Calculated properties

- ZrS$_2$, two-dimensional crystal: GGA-PBE (remark: without LO-TO splitting) highest-frequency Γ mode without LO–TO splitting 336 cm-1
- InS (space group I4/mcm, tetragonal): MACE-MPA-0 (machine-learned potential) volume 27.0 Å³/atom; vs observed: InS (Pnnm): volume = 23.29 Å³/atom (diffraction)
- β-quartz SiO$_2$: HSE calculated energy gap 7.51 eV; vs observed: SiO2 (amorphous, fused silica): band gap = 9.0 eV (298 K)
- MnFeCoNi (space group Pmm2, orthorhombic): MACE-MPA-0 (machine-learned potential) (remark: not the ground state; without LO-TO splitting) highest-frequency Γ mode without LO–TO splitting 237 cm-1
- CsCl-type KBr: GGA-PBE ΔE$_f$ -1.77 eV per atom; vs observed: KBr (NaCl type, Fm-3m): formation enthalpy = -94.12 kcal/mol (298 K)
- Ga$_6$Al$_2$TeSe$_7$ (space group P3m1, trigonal): PBE+D3(BJ) m$_h$* (harmonic average over directions) 0.275 m_e
- Ruddlesden–Popper Li$_2$SrNb$_2$O$_7$ (space group I4/mmm, tetragonal): WC (remark: doubtful: it includes the strain energy of another functional's geometry) ΔE$_f$ -2.75 eV per atom
- ScAg$_2$Cd (space group Fm$\bar{3}$m, cubic): r²SCAN lowest optical phonon frequency at Γ (imaginary shown as negative) 95.40 cm-1
- ZrPt2Se6 (space group P-3m1), -2% uniaxial strain along [1-100]: GFN1-xTB (tight binding) (remark: doubtful: it relaxed to a cell whose proportions differ from the given one's by over 8%) volume 20.2 Å³/atom
- YbGeP$_2$ (space group P3m1, trigonal): PET-OMat-S (machine-learned potential) (remark: doubtful: the cells may differ in a second way, such as a distortion that only some of them made, so their differences needn't come from the stated change; without LO-TO splitting) highest-frequency Γ mode without LO–TO splitting 326 cm-1
- Ba$_2$Pt$_5$Pd$_5$ (space group Cmmm, orthorhombic), under biaxial strain of -1.5% in the (001) plane: GGA-PBEsol a-axis length 5.342 Å, b 9.313 Å, unit-cell parameter c 8.848 Å, mass per unit volume 13.45 g cm⁻³, ⟨d$_{NN}$⟩ 2.751 Å, shortest Pd–X distance (X in the first shell) 2.684 Å
- NbMn$_2$Al (space group Fm$\bar{3}$m, cubic), at the lattice parameters of NbRu$_2$Al: LDA (VWN) net magnetic moment μ 0.50 μB/atom
- HfTiNb$_2$N$_4$ (space group Pmm2, orthorhombic), under biaxial strain of +0.75% in the (001) plane: GGA-PBEsol a-axis length 3.104 Å, b 4.405 Å, unit-cell parameter c 6.169 Å, mass per unit volume 9.216 g cm⁻³, ⟨d$_{NN}$⟩ 2.166 Å, shortest Nb–X distance (X in the first shell) 2.188 Å
- Mg5Zn3S4Se4 (space group Cm): r²SCAN mass per unit volume 3.426 g cm⁻³, ⟨d$_{NN}$⟩ 2.439 Å, a-axis length 26.43 Å, b 4.021 Å, unit-cell parameter c 6.974 Å, cell angle beta (conventional cell) 95.11 degrees
- BaAgAs (space group P6$_3$/mmc, hexagonal), under biaxial strain of +3% in the (10$\bar{1}$0) plane: GGA-PBEsol calculated energy gap 0.00 eV
- Si$_3$GeSn$_2$ (space group Imm2, orthorhombic), under biaxial strain of -2% in the (001) plane: r²SCAN a-axis length 4.018 Å, b 4.046 Å, unit-cell parameter c 17.97 Å, mass per unit volume 4.483 g cm⁻³, ⟨d$_{NN}$⟩ 2.459 Å, shortest Sn–X distance (X in the first shell) 2.554 Å
- HfVCd (space group I4mm, tetragonal): GGA-PBEsol ΔE$_f$ 0.17 eV per atom
- Mg5S2Se2Te (space group R3m): PET-OMat-S+D3(BJ) (machine-learned potential) bulk modulus B 49 GPa
- MgSnAs$_2$ (space group R3m, rhombohedral), under uniaxial strain of -4.5% in the [0001] direction: GGA-PBEsol a-axis length 4.330 Å, unit-cell parameter c 19.83 Å, mass per unit volume 4.532 g cm⁻³, ⟨d$_{NN}$⟩ 2.558 Å, shortest Sn–X distance (X in the first shell) 2.535 Å, largest Sn–ligand distance in the first coordination shell 2.719 Å
- ScTlS$_2$ (space group P6$_3$/mmc, hexagonal), under biaxial strain of +2.4% in the (10$\bar{1}$0) plane: GW (G0W0 from PBEsol) calculated smallest valence-to-conduction band gap at the same k-point 2.790 eV
- Ti (space group Fm$\bar{3}$m, cubic): GGA-PBE volume 17.3 Å³/atom; vs observed: Ti (P63/mmc): volume = 17.66 Å³/atom (diffraction)
- Sc$_3$InAlN$_5$ (space group R3m, rhombohedral): DFT-LDA (remark: doubtful: it includes the strain energy of another functional's geometry) ΔE$_f$ -1.68 eV per atom
- rock salt PbTe: GGA-PBE a-axis length 6.563 Å, mass per unit volume 7.868 g cm⁻³, ⟨d$_{NN}$⟩ 3.281 Å; vs observed: a = 6.46 Å (single crystal, 300 K), density = 8.16 g/cm³ (altaite, 293 K)
- ordered MoSe$_{0.5}$S$_{1.5}$, two-dimensional crystal, uniaxially strained by +2.4% along a shortest lattice vector: HSE06@PBE calculated smallest valence-to-conduction band gap at the same k-point 2.180 eV
- NbMoSe4, sheet, -1.6% biaxial strain in its plane: GFN1-xTB (tight binding) calculated energy gap 0.00 eV
- Ba$_2$BiNbO$_6$ (space group Amm2, orthorhombic), under 5 GPa: r²SCAN (remark: doubtful: the k-mesh, or the interpolation on it, may be too coarse) a-axis length 8.212 Å, b 6.188 Å, unit-cell parameter c 6.258 Å, mass per unit volume 7.023 g cm⁻³, ⟨d$_{NN}$⟩ 2.134 Å, shortest O–X distance (X in the first shell) 1.878 Å
- CdZnSeTe (space group Pmm2, orthorhombic), under biaxial strain of -1% in the (001) plane: Stillinger-Weber (force field) volume 27.7 Å³/atom
- AuCu$_3$Sn$_4$ (space group C2/m, monoclinic): GGA-PBEsol a-axis length 12.50 Å, b 4.194 Å, unit-cell parameter c 7.217 Å, mass per unit volume 9.259 g cm⁻³, ⟨d$_{NN}$⟩ 2.589 Å, cell angle beta (conventional cell) 125.1 degrees
- IrCo2Al (space group Immm), -1.5% uniaxial strain along [100], other dimensions held: GGA-PBEsol net magnetic moment μ 0.82 μB/atom
- TiMoSe$_2$Te$_2$ (space group P3m1, trigonal): PBE+D3(BJ) (remark: doubtful) DOS within ~0.2 eV of E$_F$ 0.386 states/eV per atom
- NiPdSn$_8$ (space group C222, orthorhombic): vdW-DF-cx (remark: doubtful: the k-mesh, or the interpolation on it, may be too coarse) DOS within ~0.2 eV of E$_F$ 0.360 states/eV per atom
- TaNbCo6 (space group P4/mmm), +2.25% shear strain between [110] and [001]: GGA-PBE calculated energy gap 0.00 eV